With LAK, we obtain for C14 TiMn2 a spin moment of Ti of 0.63 μB and a spin moment of Mn of 3.47 μB.

Calculations on siderite (FeCO3) (R-3c, no. 167) with optB88-vdW yield a volume of 9.7 Å³/atom. Measurements on it find a volume of 9.76 Å³/atom (diffraction).

With rVV10, we obtain for Rb3Ta2AsS11 (Cc, no. 9) a formation energy of -0.90 eV/atom.

Calculations on CuH (P6_3mc, no. 186) with rVV10 yield an isotropic shear modulus of 29.8 GPa, an isotropic Young's modulus of 81.6 GPa, an isotropic Poisson's ratio of 0.369, an elastic constant C11 of 144 GPa, an elastic constant C12 of 83.5 GPa and an elastic constant C13 of 83.7 GPa.

With optB88-vdW, we obtain for CdSiP2 (I-42d, no. 122) a volume of 21.6 Å³/atom.

Calculations on KAg11V4O16 (Pbca, no. 61) with HSE06+D3 yield a volume of 14.1 Å³/atom.

With HISS, we obtain for zincblende AlAs (r2SCAN-optimized structure) a calculated band gap of 2.39 eV. As measured, it has a band gap of 2.15 eV (zincblende, 298 K).

Calculations on orthorhombic I (geometry optimized at the r²SCAN+rVV10 level) with G₀W₀@PBE yield a calculated least direct gap of 2.01 eV. Experiment gives it a band gap of 1.3 eV.